DFT results

EuB6 in Pm-3m
functional: revPBE
lattice constant a: 4.180 Å
experiment: a = 4.178 Å (cubic, CsCl type)

BaTi4O9 in Pmmn
functional: HSE06 hybrid DFT
lattice constant a: 3.773 Å
lattice constant b: 14.548 Å
lattice constant c: 6.310 Å
experiment: a = 3.797, b = 14.532, c = 6.294 Å (X-ray powder diffraction, on the paper's own axes)

vacancy-ordered double perovskite Rb₂TeBr₆
functional: PBE0
lattice constant a: 10.993 Å
experiment: a = 10.774 Å (synchrotron powder X-ray diffraction)

tetragonal Mn₂B
functional: GGA-PBEsol
lattice constant a: 5.013 Å
lattice constant c: 4.073 Å
experiment: a = 5.148, c = 4.208 Å (CuAl2 type, X-ray diffraction)

epsilon-FeSi
functional: revTPSS
lattice constant a: 4.397 Å
experiment: a = 4.489 Å (B20, 298 K)

USi2 in I41/amd
functional: PBE0
lattice constant a: 3.927 Å
lattice constant c: 14.695 Å
experiment: a = 3.922, c = 14.154 Å (diffraction)

Mo1 O7 Se1 Zn2 in P2₁
functional: r2SCAN+D3
remark: D3 may have made this false
lattice constant a: 5.141 Å
lattice constant b: 8.206 Å
lattice constant c: 7.166 Å
cell angle β: 98.38 degrees

I3 K1 O13 V2 in Ima2
functional: r2SCANh
lattice constant a: 13.752 Å
lattice constant b: 10.250 Å
lattice constant c: 8.116 Å
experiment: a = 14.136, b = 10.201, c = 8.064 Å (293 K, diffraction, on the paper's own axes)

Ca1 P2 Zn2 in P3̄m1
functional: HSE06 hybrid DFT
lattice constant a: 4.037 Å
lattice constant c: 6.827 Å
experiment: a = 4.038, c = 6.836 Å (CaAl2Si2 type, X-ray diffraction)

tolbachite (CuCl2) in C2/m
functional: r2SCAN meta-GGA
lattice constant a: 6.983 Å
lattice constant b: 3.301 Å
lattice constant c: 6.845 Å
cell angle β: 119.57 degrees
experiment: a = 6.799, b = 3.294, c = 6.772 Å (monoclinic layered, 2.55 K, neutron powder diffraction, on the paper's own axes)

rock-salt SrSe in Fm3̄m
functional: BEEF-vdW
lattice constant a: 6.343 Å
experiment: a = 6.236 Å (powder, X-ray diffraction)

cubic CaZrO₃
functional: HSEsol
lattice constant a: 4.077 Å
experiment: a = 4.02 Å (diffraction)

pyrochlore Yb₂Ti₂O₇
functional: vdW-DF-cx
lattice constant a: 10.017 Å
experiment: a = 10.03 Å (cubic pyrochlore, 300 K, powder X-ray diffraction)

scheelite-type BaMoO₄
functional: HSE06+D3
lattice constant a: 5.566 Å
lattice constant c: 12.615 Å
experiment: a = 5.572, c = 12.8 Å (tetragonal, ball-milled 5 h at 500 rpm, 24 nm crystallites, powder XRD)

kyawthuite (BiSbO₄) in C2/c
functional: revPBE+D3
lattice constant a: 12.061 Å
lattice constant b: 4.952 Å
lattice constant c: 5.491 Å
cell angle β: 106.36 degrees
experiment: b = 4.878 Å (single crystal, single-crystal XRD, on the paper's own axes)

orthorhombic PbCl₂
functional: optB88-vdW
lattice constant a: 7.626 Å
lattice constant b: 4.554 Å
lattice constant c: 9.144 Å
experiment: a = 7.608, b = 4.525, c = 9.03 Å (on the paper's own axes)

K2Hg3Sn2S8 in Aea2
functional: r2SCAN+D3
lattice constant a: 19.594 Å
lattice constant b: 9.956 Å
lattice constant c: 8.354 Å
experiment: a = 19.563, b = 9.853, c = 8.467 Å (single crystal, single-crystal X-ray diffraction, on the paper's own axes)

TiAu2 in I4/mmm
functional: vdW-DF2
lattice constant a: 3.573 Å
lattice constant c: 8.918 Å
experiment: a = 3.43, c = 8.538 Å (diffraction)

F4 O1 W1 in P1̄
functional: vdW-DF2
lattice constant a: 5.122 Å
lattice constant b: 8.776 Å
lattice constant c: 8.806 Å
cell angle α: 112.57 degrees
cell angle β: 93.70 degrees
cell angle γ: 93.90 degrees

Eu1 Ga2 Se4 in Fddd
functional: r2SCAN+D4
lattice constant a: 12.768 Å
lattice constant b: 21.257 Å
lattice constant c: 21.477 Å
experiment: a = 12.736, b = 21.336, c = 21.579 Å (diffraction, on the paper's own axes)

As1 Cu4 K1 S4 in P2₁
functional: rev-vdW-DF2
lattice constant a: 6.499 Å
lattice constant b: 6.382 Å
lattice constant c: 9.562 Å
cell angle β: 102.48 degrees

Ag1 Zr2 in I4/mmm
functional: r2SCAN meta-GGA
lattice constant a: 3.262 Å
lattice constant c: 12.020 Å
experiment: a = 3.246, c = 12.004 Å (MoSi2 type)

In2 Na2 S6 Si1 in Cc
functional: revPBE+D3
lattice constant a: 12.080 Å
lattice constant b: 7.570 Å
lattice constant c: 12.065 Å
cell angle β: 109.15 degrees

cubic Co₃O₄
functional: vdW-DF2
lattice constant a: 8.287 Å
experiment: a = 8.056 Å (cubic)